PBEsol run on cubic MoYRa2O6 (Fm-3m) finished: near-Fermi-level density of states (DOS, window half-width ≈ 0.2 eV) = 0.349 states/eV per atom, shear modulus (VRH average) = 82.17 GPa, Young's modulus E in the Hill approximation = 208.3 GPa, c11 = 287.9 GPa, c12 = 79.84 GPa, c44 = 70.14 GPa
r²SCAN run on pyrite-type MgO2, uniaxially strained by +3% along [001], zero transverse strain finished: computed minimum direct energy gap = 4.663 eV [observed: MgO2 (Pa-3): optical gap = 4.41 eV (nanostructure, UV-Vis absorption)]
rVV10 run on monoclinic ScSb2Se2S2Br (C2/m), uniaxially strained by +2% along [010], zero transverse strain (remark: without LO-TO splitting) finished: highest phonon wavenumber at q = 0 (without LO–TO splitting) = 268 cm-1
PBEsol+DMFT run on tetragonal GaNi2V (P4/mmm) finished: largest local d moment surviving at long times in the paramagnet = 0.434 Bohr magnetons, largest instantaneous d-electron local moment = 1.962 Bohr magnetons, quasiparticle mass renormalization = 1.420
r²SCAN run on CaAgRhH6 (F-43m), +0.75% uniaxial strain along [001] finished: low-frequency dielectric constant = 10.8
HSE06 run on tetragonal AlInCu2Pt2Ti2 (P-4m2) finished: computed bandgap = 0.00 eV
HSE06 run on cubic V4NbZr (F-43m) (remark: without LO-TO splitting) finished: highest phonon wavenumber at q = 0 (without LO–TO splitting) = 246 cm-1
r2SCAN0 run on monoclinic VBiO4 (C2/m) finished: computed minimum direct energy gap = 4.852 eV
v2-sregTM run on Sr2Hf3O8 (C2/m), at 1.5 GPa finished: computed bandgap = 4.46 eV
PBEsol run on tetragonal In6Ir (P4/mmm), (001) biaxial strain, ε = -3% (remark: doubtful) finished: strain energy = 8.206 meV/atom
HISS run on trigonal ordered Sn0.375Ge0.25Si0.375 (P3m1), under an applied pressure of 1.5 GPa finished: near-Fermi-level density of states (DOS, window half-width ≈ 0.2 eV) = 0.086 states/eV per atom
PBEsol run on tetragonal Sc2Sr3O5Te (P4/mmm) finished: compression modulus = 89 GPa
r²SCAN run on orthorhombic Cd3PbSe3Te (Pmm2), (010) biaxial strain, ε = -1.5% (remark: without LO-TO splitting) finished: highest phonon wavenumber at q = 0 (without LO–TO splitting) = 182 cm-1
HISS run on tetragonal CdAgCuGeTe4 (I-4) finished: hole conductivity effective mass (directional harmonic mean) = 0.207 m₀
PBEsol run on tetragonal Mn2P (I4/mcm), +2.4% shear deformation between [001] and [110] finished: lowest zone-centre optic mode frequency (negative when imaginary) = 192.8 cm-1
SG4 run on rhombohedral Mo2Ta2Nb3 (R-3m) finished: cell volume per atom = 16.8 Å³/atom